Crystal	Space group	System	Method	Remark	Result	measured
orthorhombic SnAg₄	No. 68	-	MACE-MPA-0 (machine-learned potential)	-	formation enthalpy 0.10 eV atom⁻¹	-
Cr4MnFeB4	P4/m	-0.75% uniaxial strain along [001]	CHGNet 0.3.0 (machine-learned potential)	-	atomic volume 8.8 A^3/atom	-
trigonal Sn₆CuAu₂Pd₃	No. 164	-	PET-OMat-S (machine-learned potential)	-	atomic volume 21.4 A^3/atom	-
tetragonal Sc₃YLa₂O₉	No. 123	-	PBE0+D3(BJ)	-	calculated energy band gap 4.74 eV	-
trigonal NbVCN	No. 156	-	WC	-	D(E) averaged from about 0.2 eV below to about 0.2 eV above EF 0.672 states/eV per atom; Fermi-surface average of vF 2.732 10⁵ m/s	-
Sc4InAl2GaN8	P2/m	+2% uniaxial strain along [010], other dimensions held	r²SCAN+rVV10	-	hole eff. mass (directional harmonic avg.) 0.335 m₀	-
tetragonal Ir₂PdSi₃	No. 99	-	SevenNet-l3i5 (machine-learned potential)	doubtful: it relaxed to a cell whose proportions differ from the given one's by over 8%	atomic volume 14.3 A^3/atom	-
cubic BaCsI₃	No. 221	-	HSE06@PBE	-	calculated Eg^dir 4.565 eV	-
tetragonal Zr₃Sr₂BaO₉	No. 123	-	PBEsol	-	electron effective mass m* 0.49 m₀	-
tetragonal ZnO	No. 136	-	PBE0	-	calculated Eg^dir 3.170 eV	ZnO (P63mc): band gap 3.37 eV (powder, 10 K, photoluminescence)
IrCo2NiAl4	Pmm2	-	SevenNet-l3i5 (machine-learned potential)	-	bulk modulus 194 GPa	-
orthorhombic Ni₃LuCa₂O₇	No. 47	-	r2SCAN	-	net magnetic moment μ 0.31 μB per atom	-
KZnP	P63/mmc	+2% biaxial strain in the (0001) plane	HSE06@PBE	-	calculated Eg^dir 1.573 eV	-
ZrSiO4	Cmmm	-	PBEsol	without LO-TO splitting	highest phonon wavenumber at q = 0 (without LO–TO splitting) 834 1/cm	ZrSiO4 (zircon, tetragonal, I41/amd): highest zone-centre phonon 1008 cm⁻¹ (Raman spectroscopy)
orthorhombic Si₂GeO₆	No. 21	-	PBE0@PBE	-	calculated energy band gap 7.38 eV	-
cubic WAg₂O₄	No. 227	keeping the Na₂WO₄ lattice	SevenNet-l3i5 (machine-learned potential)	without LO-TO splitting	highest phonon wavenumber at q = 0 (without LO–TO splitting) 866 1/cm	unstrained WAg2O4 (Fd-3m): highest zone-centre phonon 912 cm⁻¹ (powder, micro-Raman)
tetragonal BiNdNa₂Sb	No. 129	-	PET-OMat-S (machine-learned potential)	-	lowest ω_opt(Γ) (< 0 if imaginary) -32.47 1/cm	-
trigonal CuCo	No. 156	(0001) plane strained biaxially by -1%	PBE	-	strain perpendicular to the (0001) plane 0.599 %	-
WMoO6	P21	-	PET-OMAD-S (machine-learned potential)	-	atomic volume 13.7 A^3/atom	-
rhombohedral ScKO₂	No. 166	ε_[11̄00] = -3%, uniaxial	LDA	-	strain-induced change in total energy 8.229 meV/atom; tension-positive uniaxial stress -6.767 GPa	-
cubic TiCaO₃	No. 221	-	PBE	-	atomic volume 11.8 A^3/atom	TiCaO3 (Pnma): volume 11.18 Å³/atom (diffraction)
tetragonal MoTiN	No. 119	(001) plane strained biaxially by +0.8%	PBE	-	calculated energy band gap 0.00 eV	-
rhombohedral Ti₃Zr₂Hf₂N₇	No. 160	(0001) plane strained biaxially by +1.5%	r²SCAN+rVV10	-	calculated energy band gap 0.00 eV	-
orthorhombic PbSn₂Si₅	No. 35	(001) plane strained biaxially by +2%	PBE	-	calculated energy band gap 0.00 eV	-